Task: estimate the a fit to the RPA's screening (on r2SCAN's bands) result for KAlH$_4$ in C2/c, No. 15.
Answer: inverse range of the screening 1.16 Å⁻¹

Task: estimate the DFT-r2SCAN result for Li$_2$YScO$_4$ in P2/c, No. 13.
Answer: volume 11.2 Å³/atom

Task: estimate the r2SCAN+U result for Mn$_3$(PO$_4$)$_2$ in Cmce, No. 64.
Answer: density 4.14 g/cm³
Experiment gives Mn3(PO4)2 (phase not stated) a density of 3.798 g/cm³ (X-ray cell).

Q: What does DFT-r2SCAN give for BiSCl in Pnma?
A: The density is 5.62 g/cm³, the energy above competing phases is -35 meV/atom and the cohesive energy is 2.96 eV/atom.
Experimentally, it has a density of 6.04 g/cm³ (298 K, X-ray).

Q: What does DFT-r2SCAN give for LiNiI$_3$ in R3c, No. 161?
A: The volume is 28.4 Å³/atom.

Q: What does DFT-r2SCAN give for Zr$_6$Ta$_3$Mo$_2$C$_9$ in I4mm, No. 107 (NSP calculation)?
A: The formation energy is -0.79 eV/atom.

Task: estimate the DFT-PBE result for A15 V$_3$Ir.
Answer: volume 13.7 Å³/atom
As measured, it has a volume of 13.70 Å³/atom (diffraction).

Q: What does r2SCAN+rVV10 give for TlCoCl3 in P63/mmc?
A: The formation energy is -1.13 eV/atom.

Q: What does DFT-r2SCAN give for RbNaSn$_2$O$_3$ in R32, No. 155?
A: The density is 4.48 g/cm³, the energy above competing phases is 52 meV/atom and the cohesive energy is 3.97 eV/atom.

Q: What does DFT-r2SCAN give for NaVWO$_6$ in P$\bar{1}$, No. 2?
A: The volume is 12.9 Å³/atom.

Task: estimate the DFT-r2SCAN result for Cs$_2$PdBiAs in Ama2, No. 40.
Answer: volume 38.3 Å³/atom

Task: estimate the DFT-HSE06 result for Ra2BaWO6 in R-3.
Answer: net magnetic moment 0.00 μB/atom

Task: estimate the DFT-r2SCAN result for NiCo2SiS4 in I-42m (remark: the magnetic order is undecided).
Answer: net magnetic moment 0.75 μB/atom

Q: What does DFT-r2SCAN give for ZrAl$_3$C$_3$ in P$\bar{6}$m2, No. 187?
A: The volume is 11.7 Å³/atom.

Q: What does r2SCAN+rVV10 give for BiAc$_4$O$_4$Br in Cmmm, No. 65?
A: The net magnetic moment is 0.00 μB/atom.

Task: estimate the DFT-PBE result for TaTcSi in Pnma, No. 62.
Answer: formation energy -0.51 eV/atom

Task: estimate the DFT-r2SCAN result for Sc$_3$BC$_4$ in C2/m, No. 12 (NSP calculation).
Answer: volume 10.5 Å³/atom

Q: What does DFT-r2SCAN give for EuHfSbO$_6$ in P312, No. 149 (remark: the magnetic order is undecided)?
A: The largest atomic moment is 5.98 μB, the magnetisation is 0.57 T and the lead of parallel spins over the best other order is 0.0 meV per magnetic atom.

Q: What does DFT-r2SCAN give for CePt$_5$Pb in R$\bar{3}$, No. 148?
A: The net magnetic moment is 0.00 μB/atom.

Q: What does DFT-HSE06 give for Na$_2$TiTeO$_6$ in R3, No. 146?
A: The theoretical least direct gap is 4.59 eV, the density is 4.24 g/cm³ and the energy above competing phases is -35 meV/atom.

Q: What does DFT-r2SCAN give for CaMn$_2$Sb$_2$ in P$\bar{3}$m1, No. 164?
A: The theoretical least direct gap is 1.16 eV.

Task: estimate the DFT-r2SCAN result for Ba3Mn4As2P4 in Pmm2.
Answer: net magnetic moment 0.00 μB/atom

Task: estimate the DFT-PBE result for EuGdCuTe$_3$ in Cmcm, No. 63.
Answer: volume 29.8 Å³/atom

Q: What does G0W0@HSE06 give for rock-salt NiO (start: HSE06)?
A: The band gap by G0W0 from HSE06 is 5.00 eV, the least direct gap within one spin by G0W0 from HSE06 is 5.37 eV, the splitting of the conduction edge between the spins by G0W0 from HSE06 is 0.00 eV and the splitting of the valence edge between the spins by G0W0 from HSE06 is 0.00 eV.
When it is measured, the band gap is 4.2 eV (rocksalt).